r2SCAN, intrinsic part, bands filled at 300 K gives 1T-TiTe2 a r²SCAN intrinsic SHC for a spin current polarized along its flow direction of 85 ħ/e S/cm and an intrinsic spin Hall conductivity calculated with r²SCAN of -81 ħ/e S/cm.
r²SCAN predicts that hollandite Ru4KO8 has a mean atomic volume of 11.8 A^3/atom. Experiment gives it a volume of 11.75 Å³/atom (diffraction).
r2SCAN+U predicts that FeBi2NaO6 (No. 4) has a mean atomic volume of 12.7 A^3/atom.
r2SCAN, from the optical spectrum gives L21 InMnPd2 a plasma frequency ω_p of the free electrons of 7.33 eV.
Boltzmann equation in the hybrid HSE06 predicts that AgInTeS (I212121) has a relative coherence contribution to the lattice thermal conductivity at 300 K (BTE, HSE06) of 9.93 %, a HSE06 anisotropy ratio (max/min) of the lattice thermal conductivity at 300 K of 1.08, a lowest principal lattice thermal conductivity κ_lat at T = 300 K with the HSE06 hybrid functional of 0.87 W/m-K, a HSE06 average phonon linewidth-to-frequency ratio at 300 K of 4.7 % and a direction-averaged lattice thermal conductivity κ_lat at 300 K from the HSE06 phonon BTE of 0.91 W/m-K.
r²SCAN predicts that a (01-18) slab of Cr5Sr5O14 (No. 166) has a WF of 3.17 eV.
r2SCAN+rVV10 predicts that CdSbSe2Cl (No. 12) has a net spin moment of 0.00 μB/atom.
DD-r2SCANH with spin-orbit coupling gives Y4Te3Se2S2 (No. 12) a calculated E_gap of 2.21 eV.
HSE predicts that CuHg2InSe4 (I-42m) has a net spin moment of 0.00 μB/atom.
Boltzmann equation in r2SCAN gives ZrCaGe2O7 (No. 5) an average relative linewidth ⟨Γ/ω⟩ at 300 K from the r2SCAN phonon Boltzmann equation of 11.75 %.
AMSET without the carriers' screening of phonons (r2SCAN's bands fitted to HSE06's, with spin-orbit coupling) predicts that 1T-HfSe2 (P-3m1) (temperature: 600, bands: hse06, carriers: holes, doping: 19) has a p-type Seebeck coefficient S (10¹⁹ cm⁻³, 600 K, AMSET) of 365 uV/K, an AMSET power factor S²σ at optimal hole doping at 600 K of 10.5 μW/(cm K²), a peak thermoelectric power factor (PF) for holes along the most favorable axis calculated with AMSET at 600 K of 11.9 μW/(cm K²), a best-to-worst-axis S²σ ratio at 600 K from AMSET, at the hole concentration that maximises the best-axis S²σ of 1.5 and a dimensionless figure of merit at 600 K, optimized over hole concentration, for an assumed phonon thermal conductivity of 0.43.
r²SCAN predicts that YPb2SbO6 (No. 15) has a shear modulus of 58 GPa and an E of 148 GPa.
r²SCAN gives Cd2MgSe3 (No. 44) a r2SCAN λ_ep at 0.1 e⁻/atom doping of 0.44, an ω_log (r2SCAN, electron doping of 0.1 e/atom) of 7.9 meV, a r2SCAN-based critical temperature for superconductivity in anisotropic theory under n-type doping of 0.1 electrons per atom of 0.5 K and a r2SCAN superconducting T_c for n-type doping of 0.1 electrons/atom of 0.5 K.
DD-r2SCANH with spin-orbit coupling predicts that AuAsO4 (No. 15) has a minimum direct energy gap less the fundamental gap with the dielectric-dependent hybrid DD-r²SCANH of 0.10 eV.
HSE gives MnBaPF (No. 129) a calculated E_gap of 1.92 eV.
Boltzmann equation in PET-MAD, on a structure that the potential relaxed and DFT didn't gives orthorhombic BeSiN2 (temperature: 300) a wave-like tunneling fraction of κ_L at 300 K from the Boltzmann transport equation with a machine learning potential of 0.24 %, a proportion of heat-carrying phonon scattering due to 4-phonon interactions at 300 K (Peierls-Boltzmann equation, machine-learning force field) of 1.9 %, a phonon mean free path at 50% cumulative lattice thermal conductivity at 300 K (BTE, machine-learning potential) of 167.8 nm, a BTE-calculated a-axis lattice thermal conductivity κ_L at T = 300 K using a machine learning potential (MLP) of 127.06 W/m-K, a b-axis lattice thermal conductivity at 300 K (machine-learned interatomic potential, phonon BTE) of 124.66 W/m-K and a c-axis κ_lat at 300 K from Boltzmann transport with a machine-learned force field of 127.79 W/m-K.
r²SCAN predicts that LaTeI (No. 62) has a mean atomic volume of 39.5 A^3/atom.
r²SCAN predicts that a (010) slab of CdAg2SiSe2S2 (No. 7) has a specific surface energy of 0.24 J m-2.
r2SCAN+U predicts that V2YGdO8 (No. 119) (remark: the magnetic order is undecided) has a net spin moment of 0.58 μB/atom.
r2SCAN+rVV10 gives BiGdTe3 (No. 160) a net spin moment of 0.00 μB/atom.
r²SCAN predicts that A15 Mo3Si (Pm-3n) has a hyperbolic bandwidth of 0.00 eV, a C*_ab of 1, a L* of 81, a CIELAB a* of 0.00, a yellowness (b*) of -1 and a lowest principal plasma energy of 5.85 eV.
r2SCAN+rVV10 predicts that ZnIn2Te4 (P2/m) has a shear modulus of 15 GPa and an E of 39 GPa.
r2SCAN+rVV10 predicts that a (221) slab of AlY3Se6 (No. 36) has a specific surface energy of 0.65 J m-2.
HSE gives zinc-blende BeS (No. 216) (temperature: 300) a largest eigenvalue of the κ_l tensor at 300 K (HSE06 + BTE) of 168.62 W/m-K, a directionally averaged lattice thermal conductivity κ_L of the isotopically pure crystal at 300 K from the HSE06 phonon BTE of 183.47 W/m-K, a Γ_4ph/Γ_total of heat-carrying modes (300 K, BTE, HSE06) of 5.5 %, a κ-weighted median phonon MFP (HSE06, BTE, 300 K) of 213.1 nm, a lattice contribution to the a-axis thermal conductivity at 300 K (HSE06 + BTE) of 168.62 W/m-K and a κ_lat along the b axis at 300 K from the phonon Boltzmann equation in HSE06 of 168.62 W/m-K.